Calculations on rhombohedral Co4Ag (R-3m) with HSE yield a net magnetic moment μ of 1.53 μB per atom.
Calculations on rhombohedral Zr2Fe3W (R-3m) with r²SCAN yield a net magnetic moment μ of 0.89 μB per atom.
With LAK, we obtain for a freestanding sheet of chromium thiochloride (CrSCl) a net magnetic moment μ of 1.00 μB per atom.
With rev-vdW-DF2, we obtain for trigonal VSeS (P3m1) (superlattice, 3/3 stacking) a net magnetic moment μ of 0.17 μB per atom.
Calculations on rhombohedral Cu2CrSbTe4 (R-3m) (superlattice, 2/2 stacking) with GGA-PBEsol yield a net magnetic moment μ of 0.38 μB per atom.
As measured, Co0.5Ni0.5 (alloy, fcc, Fm-3m) has a saturation moment per atom of 1.173 μB (298 K). With r²SCAN, we obtain for tetragonal CoNi (P4/nmm) (superlattice, 2/2 stacking) a net magnetic moment μ of 1.26 μB per atom.
With r²SCAN, we obtain for orthorhombic CaMnO2 (Pmmn) (superlattice, 2/2 stacking) a net magnetic moment μ of 1.25 μB per atom.
With PBEsol+SOC, we obtain for monoclinic RbGdSeS (P2/m) a net magnetic moment μ of 1.74 μB per atom.
With r²SCAN, we obtain for monoclinic IrCo4Ni (C2) a net magnetic moment μ of 1.46 μB per atom.
Calculations on cubic TaCo2 (Fd-3m) with MS-B86bl yield a net magnetic moment μ of 0.24 μB per atom.
Calculations on orthorhombic AgRhCo (Pmm2) with DFT-LDA yield a net magnetic moment μ of 0.73 μB per atom.
With DFT-LDA, we obtain for trigonal MnCdSe2 (P-3m1) (superlattice, 1/1 stacking) a net magnetic moment μ of 1.20 μB per atom.
Calculations on CsCl-type MnRh with SCAN+rVV10 yield a net magnetic moment μ of 2.07 μB per atom.
Calculations on tetragonal MnCrB2 (I-4m2) (superlattice, 1/1 stacking) with optB88-vdW yield a net magnetic moment μ of 0.36 μB per atom.
With MGGAC, we obtain for trigonal vanadium(IV) selenide (VSe2) (P-3m1) a net magnetic moment μ of 0.36 μB per atom.
As measured, FeCoRuGe (F-43m) has a saturation moment per atom of 1.25 μB (5 K, isothermal magnetisation). With BLYP, we obtain for trigonal FeCoRuGe (P3m1) (superlattice, 3/3 stacking) a net magnetic moment μ of 1.18 μB per atom.
Calculations on cubic NbCo4Cu (F-43m) with DFT-LDA yield a net magnetic moment μ of 0.44 μB per atom.
Calculations on monoclinic CoIrPt2Cu2 (C2/m) (superlattice, 1/1 stacking) with GGA-PBEsol yield a net magnetic moment μ of 0.42 μB per atom.
With rMS-RPBEl, we obtain for tetragonal Y2MoO2 (I4/mmm) a net magnetic moment μ of 0.80 μB per atom.
With HSE, we obtain for tetragonal Fe2Co4ZnSi (P4/mmm) (superlattice, 1/1 stacking) a net magnetic moment μ of 1.35 μB per atom.
With DFT-LDA, we obtain for tetragonal Co4Al3Si (P4/mmm) a net magnetic moment μ of 0.06 μB per atom.
Calculations on monoclinic ZrTaNbMoS8 (Pm) (superlattice, 2/2 stacking) with optPBE-vdW yield a net magnetic moment μ of 0.07 μB per atom.
Calculations on FeNiPd3Au (Pmmm) (1 + 1 superlattice) with GAM yield a net magnetic moment μ of 0.79 μB per atom.
Calculations on a freestanding sheet of Mn2SSe2 (bilayer, 180° twist, Se on top of S) with DFT-LDA yield a net magnetic moment μ of 1.23 μB per atom.